Simulation summary

When SrNi<sub>2</sub>Si [No. 166] is calculated with anisotropic Eliashberg theory in r²SCAN, the superconducting temperature by anisotropic Eliashberg theory in r2SCAN is 0.0 K. We ran r²SCAN on ε-NbN [P63/mmc] and found that its volume is 11 Å³ per atom. In experiments on NbN (Fm-3m), the volume is 10.57 Å³/atom (diffraction). When Cs<sub>2</sub>Tl<sub>2</sub>PdSn<sub>2</sub>Te<sub>9</sub> [No. 69] is calculated with r²SCAN+rVV10, the volume is 35 Å³ per atom. When Mg2ZnN2 [R-3m] is calculated with r²SCAN, the volume is 14 Å³ per atom. When β-B2O3 [Cmc21] is calculated with r²SCAN, the electronic permittivity is 2.89, the lowest optical vibration at Γ is 289 cm⁻¹, the highest vibration at Γ, with the longitudinal shift is 1537 cm⁻¹ and the mean frequency of the polar vibrations is 828 cm⁻¹. We ran r²SCAN on BaNiH3 [Pm-3m] and found that its width of the clear window above the lowest plasmon is 0.00 eV, its chroma C* is 6, its lightness L* is 53, its redness a* is 6, its yellowness b* is 1 and its least plasma energy over polarisations is 2.80 eV. We ran Meep, on r²SCAN with the gap of HSE06 on CsTi<sub>2</sub>SbO<sub>6</sub> [No. 11] and found that its wire-grid extinction ratio at 193 nm is 30.9 dB and its wire-grid transmittance at 193 nm is 31 %. We ran r²SCAN+U on Cs<sub>2</sub>NiGeO<sub>4</sub> [No. 29] and found that its volume is 18 Å³ per atom. When YPaO4 [I41/amd] is calculated with r²SCAN, the shear modulus is 88 GPa and the Young's modulus is 232 GPa. We ran Meep, on r²SCAN with the gap of HSE06 on LiZr<sub>3</sub>TaN<sub>6</sub> [No. 206] and found that its wire-grid extinction ratio at 248 nm is 57.2 dB and its wire-grid transmittance at 248 nm is 41 %. We ran r²SCAN on Pd<sub>5</sub>AgHg<sub>2</sub> [No. 123] and found that its theoretical band gap is 0.0 eV. We ran r²SCAN+rVV10 on NaCuAl<sub>2</sub>Te<sub>4</sub> [No. 31] and found that its density is 4.48 g/cm³, its energy above competing phases is 61 meV/atom and its cohesive energy is 3.39 eV/atom. When CaBeBCN [No. 69] is calculated with r²SCAN, the density is 2.69 g/cm³, the energy above competing phases is 73 meV/atom and the cohesive energy is 5.67 eV/atom. We ran r²SCAN+rVV10 on MgZrOsSn [No. 216] and found that its net magnetic moment is 0.0 μB per atom. We ran r²SCAN+rVV10 on BeTe [No. 186] and found that its shear modulus is 43 GPa and its Young's modulus is 104 GPa. When La2Cu2O5 [Pbam] is calculated with r²SCAN+U, the volume is 12 Å³ per atom. In the lab, it shows a volume of 12.52 Å³/atom (296 K, diffraction).